[r2SCAN meta-GGA] Ba3Sc2Cu2O5S2 (I4/mmm, no. 139), -1% biaxial strain in the (110) plane: lattice constant a = 4.138 Å, lattice constant c = 26.92 Å, density = 5.570 g/cm³, mean distance to the nearest neighbour = 2.304 Å, shortest distance from Ba to its first shell of neighbours = 2.676 Å, longest distance from Ba to its first shell of neighbours = 3.063 Å; vs measured: unstrained Ba3Sc2Cu2O5S2 (I4/mmm): a = 4.145, c = 27.124 Å (synchrotron powder XRD)
[r²SCAN+D3(BJ)] C3H5N3O8 (Cmc2_1, no. 36), at 2 GPa: lattice constant a = 13.72 Å, lattice constant b = 9.102 Å, lattice constant c = 5.515 Å, density = 2.035 g/cm³, mean distance to the nearest neighbour = 1.176 Å, shortest distance from C to its first shell of neighbours = 1.084 Å; vs measured: C3H5N3O8 (Cmc21): a = 14.046, b = 9.607, c = 5.903 Å (293 K, diffraction, on the paper's own axes)
[r²SCAN+D3(BJ)] C4H10Se (P1, no. 1), +0.5% biaxial strain in the (010) plane: lattice constant a = 5.007 Å, density = 1.622 g/cm³, mean distance to the nearest neighbour = 1.142 Å, shortest distance from C to its first shell of neighbours = 1.090 Å, longest distance from C to its first shell of neighbours = 1.095 Å
[DFT (PBEsol)] MgSn2As2 (Cmc2_1, no. 36), -1% uniaxial strain along [100]: lattice constant a = 4.372 Å, lattice constant b = 16.29 Å, lattice constant c = 6.707 Å, density = 5.721 g/cm³, mean distance to the nearest neighbour = 2.775 Å, shortest distance from As to its first shell of neighbours = 2.690 Å
[DFT (PBEsol)] wurtzite AlAs (P63mc), -2% uniaxial strain along [0001]: lattice constant a = 4.025 Å, lattice constant c = 6.456 Å, density = 3.736 g/cm³, mean distance to the nearest neighbour = 2.444 Å, shortest distance from Al to its first shell of neighbours = 2.444 Å, longest distance from Al to its first shell of neighbours = 2.453 Å; vs measured: unstrained AlAs (cubic, F-43m): density 3.76 g/cm³ (300 K)
[r²SCAN+rVV10] CrMn2I6 (C2/m): lattice constant a = 7.250 Å, lattice constant b = 4.053 Å, lattice constant c = 20.54 Å, density = 5.084 g/cm³, mean distance to the nearest neighbour = 2.852 Å, β of the conventional cell = 91.93 °
[DFT (PBEsol)] CdSn4Se5 (I4/m), -0.75% biaxial strain in the (001) plane: lattice constant a = 9.225 Å, lattice constant c = 5.919 Å, density = 6.475 g/cm³, mean distance to the nearest neighbour = 2.854 Å, shortest distance from Sn to its first shell of neighbours = 2.899 Å, longest distance from Sn to its first shell of neighbours = 3.046 Å
[DFT (PBEsol)] Cs3RbPd2H4 (Amm2, no. 38): lattice constant a = 6.181 Å, lattice constant b = 6.185 Å, lattice constant c = 13.05 Å, density = 4.665 g/cm³, mean distance to the nearest neighbour = 2.229 Å
[DFT (PBEsol)] Fe5Al2 (R-3m, no. 166): lattice constant a = 4.018 Å, lattice constant c = 17.38 Å, density = 6.829 g/cm³, mean distance to the nearest neighbour = 2.407 Å
[DFT (PBEsol)] Au5Zn4Ge (P4/mmm, no. 123): lattice constant a = 3.148 Å, lattice constant c = 15.95 Å, density = 13.86 g/cm³, mean distance to the nearest neighbour = 2.722 Å, shortest distance from Au to its first shell of neighbours = 2.700 Å, longest distance from Au to its first shell of neighbours = 3.148 Å
[r2SCAN meta-GGA] 1T-PdSe2 (P-3m1, no. 164), -1.2% uniaxial strain along [0001]: lattice constant a = 3.766 Å, lattice constant c = 4.971 Å, density = 7.189 g/cm³, mean distance to the nearest neighbour = 2.528 Å, shortest distance from Se to its first shell of neighbours = 2.528 Å, longest distance from Se to its first shell of neighbours = 2.528 Å; vs measured: unstrained PdSe2 (distorted pyrite-type orthorhombic, Pbca): density 6.77 g/cm³
[HSE06 hybrid DFT] CuNbO3 (C2/m, no. 12), +3% uniaxial strain along [100]: lattice constant a = 9.830 Å, lattice constant b = 8.452 Å, lattice constant c = 6.856 Å, density = 4.772 g/cm³, mean distance to the nearest neighbour = 1.842 Å, shortest distance from O to its first shell of neighbours = 1.771 Å; vs measured: CuNbO3 (C2/m): a = 9.499, b = 8.439, c = 6.768 Å (powder X-ray diffraction, on the paper's own axes)
[HSE06+D3] C8H10N14O4 (P-1): lattice constant a = 5.376 Å, lattice constant b = 6.866 Å, lattice constant c = 10.48 Å, density = 1.696 g/cm³, mean distance to the nearest neighbour = 1.176 Å, shortest distance from H to its first shell of neighbours = 1.016 Å
[r2SCAN meta-GGA] Hf2CoCu3Al2 (P3m1, no. 156), -1.6% uniaxial strain along [11-20]: lattice constant a = 4.131 Å, lattice constant c = 8.011 Å, density = 9.364 g/cm³, mean distance to the nearest neighbour = 2.496 Å, shortest distance from Cu to its first shell of neighbours = 2.456 Å, longest distance from Cu to its first shell of neighbours = 2.793 Å
[r2SCAN meta-GGA] alpha-SnS: lattice constant a = 11.38 Å, lattice constant b = 3.958 Å, lattice constant c = 4.544 Å, density = 4.893 g/cm³, mean distance to the nearest neighbour = 2.635 Å, shortest distance from Sn to its first shell of neighbours = 2.635 Å; vs measured: a = 11.4, b = 4.091, c = 4.21 Å (diffraction, on the paper's own axes), density 5.197 g/cm³ (herzenbergite, calculated from X-ray cell)
[r2SCAN meta-GGA] Pd3Si4 (C2/m, no. 12), +2% biaxial strain in the (001) plane: lattice constant a = 12.19 Å, lattice constant b = 3.744 Å, lattice constant c = 4.953 Å, density = 6.371 g/cm³, mean distance to the nearest neighbour = 2.436 Å, shortest distance from Si to its first shell of neighbours = 2.348 Å
[r2SCAN meta-GGA] Ag2In4BiSbTe4 (C222, no. 21): lattice constant a = 6.535 Å, lattice constant b = 19.70 Å, lattice constant c = 6.536 Å, density = 5.985 g/cm³, mean distance to the nearest neighbour = 2.816 Å
[DFT (PBEsol)] LaCrC2 (Amm2, no. 38), at 4 GPa: lattice constant a = 4.024 Å, lattice constant b = 4.620 Å, lattice constant c = 5.917 Å, density = 6.489 g/cm³, mean distance to the nearest neighbour = 1.865 Å, shortest distance from C to its first shell of neighbours = 1.439 Å
[r2SCAN meta-GGA] LaYAg3Zn (Cm): lattice constant a = 10.77 Å, lattice constant b = 4.660 Å, lattice constant c = 7.180 Å, density = 7.580 g/cm³, mean distance to the nearest neighbour = 2.835 Å, β of the conventional cell = 131.4 °
[DFT (PBEsol)] KOsF6 (R-3, no. 148): lattice constant a = 7.500 Å, lattice constant c = 7.397 Å, density = 4.746 g/cm³, mean distance to the nearest neighbour = 2.008 Å; vs measured: a = 7.486 Å (powder XRD)
[DFT (PBEsol)] Ca5Au2 (C2/c, no. 15): lattice constant a = 16.56 Å, lattice constant b = 6.785 Å, lattice constant c = 7.703 Å, density = 4.602 g/cm³, mean distance to the nearest neighbour = 2.990 Å, β of the conventional cell = 97.74 °; vs measured: a = 16.857, b = 6.809, c = 7.746 Å (diffraction, on the paper's own axes)
[DFT (PBEsol)] Cr3Au5 (Cmmm, no. 65), at 2 GPa (remark: not the ground state): lattice constant a = 7.156 Å, lattice constant b = 8.432 Å, lattice constant c = 4.271 Å, density = 14.70 g/cm³, mean distance to the nearest neighbour = 2.726 Å, shortest distance from Cr to its first shell of neighbours = 2.661 Å
[HSE06 hybrid DFT] Tl2SeCl4Br2 (I4/mmm, no. 139), -3% biaxial strain in the (001) plane: lattice constant a = 6.986 Å, lattice constant c = 10.63 Å, density = 5.052 g/cm³, mean distance to the nearest neighbour = 2.671 Å, shortest distance from Se to its first shell of neighbours = 2.384 Å, longest distance from Se to its first shell of neighbours = 2.565 Å
[r2SCAN meta-GGA] CaSnO3 (R-3): lattice constant a = 5.515 Å, lattice constant c = 15.34 Å, density = 5.099 g/cm³, mean distance to the nearest neighbour = 2.107 Å; vs measured: a = 5.487, c = 15.287 Å (diffraction); CaSnO3 (perovskite type, Pnma): density 5.572 g/cm³ (X-ray cell volume)
[HSE06 hybrid DFT] CuGa2PS2 (I-4m2, no. 119), +1.5% uniaxial strain along [001]: lattice constant a = 3.772 Å, lattice constant c = 16.50 Å, density = 4.216 g/cm³, mean distance to the nearest neighbour = 2.330 Å, shortest distance from S to its first shell of neighbours = 2.325 Å, longest distance from S to its first shell of neighbours = 2.333 Å
[r2SCAN meta-GGA] In3GaNAs3 (R3m, no. 160), at 2 GPa: lattice constant a = 4.031 Å, lattice constant c = 40.00 Å, density = 5.780 g/cm³, mean distance to the nearest neighbour = 2.412 Å, shortest distance from In to its first shell of neighbours = 2.143 Å, longest distance from In to its first shell of neighbours = 2.593 Å
[DFT (PBEsol)] Mn2Fe2PdNi3 (C2/m, no. 12): lattice constant a = 8.809 Å, lattice constant b = 5.061 Å, lattice constant c = 5.056 Å, density = 9.060 g/cm³, mean distance to the nearest neighbour = 2.528 Å, β of the conventional cell = 124.9 °
[r2SCAN meta-GGA] K6ZnCdH10 (I-42m, no. 121), +1% biaxial strain in the (001) plane: lattice constant a = 7.603 Å, lattice constant c = 11.34 Å, density = 2.141 g/cm³, mean distance to the nearest neighbour = 2.172 Å, shortest distance from H to its first shell of neighbours = 1.652 Å, longest distance from H to its first shell of neighbours = 2.834 Å
[HSE06 hybrid DFT] brownmillerite Ca2Al2O5, at 4 GPa: lattice constant a = 14.27 Å, lattice constant b = 5.369 Å, lattice constant c = 5.187 Å, density = 3.578 g/cm³, mean distance to the nearest neighbour = 1.909 Å, shortest distance from O to its first shell of neighbours = 1.738 Å; vs measured: Ca2Al2O5 (Ima2): a = 14.469 Å (powder, Rietveld refinement, on the paper's own axes); Ca2Al2O5 (orthorhombic, Ima2) at ambient pressure: density 3480 kg/m³, or 3.48 g/cm³ (prepared at 2500 MPa, X-ray density)
[DFT (PBEsol)] tetragonal FeSi2: lattice constant a = 2.676 Å, lattice constant c = 5.106 Å, density = 5.089 g/cm³, mean distance to the nearest neighbour = 2.335 Å; vs measured: a = 2.695 Å (α), density 4.99 g/cm³ (ferdisilicite (tetragonal))
[HSE06+D3] COTe (R3m), at 1 GPa: lattice constant a = 6.595 Å, lattice constant c = 6.161 Å, density = 3.340 g/cm³, mean distance to the nearest neighbour = 1.412 Å, shortest distance from O to its first shell of neighbours = 1.157 Å, longest distance from O to its first shell of neighbours = 1.157 Å
[HSE06+D3] SO2 (Aea2, no. 41): lattice constant a = 6.099 Å, lattice constant b = 5.955 Å, lattice constant c = 6.275 Å, density = 1.867 g/cm³, mean distance to the nearest neighbour = 1.423 Å, shortest distance from S to its first shell of neighbours = 1.423 Å; vs measured: a = 6.07, b = 5.94, c = 6.14 Å (143 K, diffraction, on the paper's own axes); SO2 (phase not stated): density 1.928 g/cm³ (82 K)